PBEsol predicts that WPSb(010) in Cmc2₁, #36 (6.0 Å film) has a surface energy of 1.16 J/m².
PBE gives RuCuAl₄ in I422, #97 a density of states within about 0.2 eV of the Fermi level of 0.509 states/eV per atom.
LDA gives a P-on-S substitution (P_S) in 3R-tantalum carbosulfide (1 in 14) a density of states within about 0.4 eV of the Fermi level of 0.250 states/eV per atom.
HSE06+D3(BJ) gives a neutral Ga vacancy (V_Ga) (6-fold site) in GaAlO₃ in Cm, #8 (30-atom cell) a theoretical widest gap near the Fermi level of 3.446 eV, a theoretical gap between filled and empty levels of 0.621 eV, a net spin moment of the cell of 3 μB and a largest spin moment on one atom of 0.645 μB. In experiments on GaAlO3 (alloy, R-3c), the band gap is 6.45 eV (film, XPS energy-loss onset).
HSEsol predicts that PbSi₃C₄(11-20) in P3m1, #156 (8.1 Å film) has an electron affinity of 3.92 eV.
PBEsol predicts that In2AlSb3 in I-4m2 has a lattice constant a of 4.522 Å, a lattice constant c of 19.12 Å, a density of 5.283 g/cm³, a mean distance to the nearest neighbour of 2.746 Å and a shortest distance between two atoms of 2.689 Å.
optB88-vdW gives RhCo(100) in Pmmn, #59 (9.1 Å film) (remark: doubtful: it includes the strain energy of another functional's geometry) a surface energy of 2.77 J/m².
HSE06@PBE predicts that Li₃LaCSe(11-20) in P3m1, #156 (10.1 Å film) has an electron affinity of 1.69 eV.
PBEsol predicts that As substituting for Si (site 4 of 5) in GeSi5 in C2/m (3.33% As) has a lattice constant a of 14.33 Å, a lattice constant b of 3.873 Å, a lattice constant c of 9.225 Å, a mean distance from the doped site to its 4 nearest neighbours of 2.442 Å and a change in volume per atom of 0.167 %.
PBEsol predicts that a P-on-O substitution (P_O) (site 1 of 2) in HfThSi₂O₈ in I-4m2, #119 (1 in 24) has a net spin moment of the cell of 1 μB and a largest spin moment on one atom of 0.259 μB.
EAM (force field) predicts that Mo3Ni2 in C2/m has an elastic Debye temperature of 389.2 K.
r2SCAN gives δ′-niobium(III) nitride(10-10) (7.5 Å film) a surface energy of 2.24 J/m².